{"formula": "Cu6AlSn", "sg": "Pmm2", "xc": "r2SCAN+rVV10", "remark": "doubtful: it includes the strain energy of another functional's geometry", "enthalpy of mixing ΔH_mix from the Pmmn end members Cu3Sn and Cu3Al [meV/atom]": 14.03}
{"formula": "tetragonal scheelite BiVO4", "sg": "I41/a", "xc": "DFT (PBE)", "remark": "doubtful", "mass density [g/cm^3]": 6.838, "measured": "BiVO4 (pucherite, Pbcn): density = 6.57 g/cm³"}
{"formula": "ordered Al0.5In0.5GaO3", "sg": "R3", "xc": "DFT (PBEsol)", "S-wave velocity of the polycrystalline material [km s⁻¹]": 3.809, "θ_D from the mean sound velocity [K]": 586.1}
{"formula": "InSbTe3", "case": "two-dimensional crystal", "xc": "DFT (PBE)", "unit-cell parameter a [Å]": 4.337, "b lattice parameter [Å]": 7.330, "mean NN distance [Å]": 2.974, "thickness excluding van der Waals radii [Å]": 7.291, "Te–neighbour distance averaged over the 3 closest atoms [Å]": 3.018}
{"formula": "Al7As4Sb3", "sg": "R3m", "case": "neutral As antisite on the Sb site (site 3 of 3), 42-atom simulation cell", "xc": "HSE06 hybrid DFT", "calculated largest gap near E_F [eV]": 1.269, "calculated energy separation between the highest filled and lowest empty states [eV]": 1.269, "measured": "Al7As4Sb3 (alloy, F-43m): band gap = 1.64 eV (film, photocurrent spectrum)"}
{"formula": "CoRu", "sg": "P4/mmm", "xc": "r2SCAN meta-GGA", "DOS within ~0.4 eV of E_F [states/eV per atom]": 1.187, "spin polarization near the Fermi level [%]": -18.17}
{"formula": "TaSnSe4", "sg": "P-3m1", "case": "I substituting for Se (next to 3 Sn), 1 in 16", "xc": "optB88-vdW", "DOS within ~0.4 eV of E_F [states/eV per atom]": 0.438}
{"formula": "BaSrTi2O6", "sg": "Amm2", "xc": "DFT (PBE)", "unit-cell parameter a [Å]": 3.957, "b lattice parameter [Å]": 7.919, "unit cell dimension c [Å]": 8.254}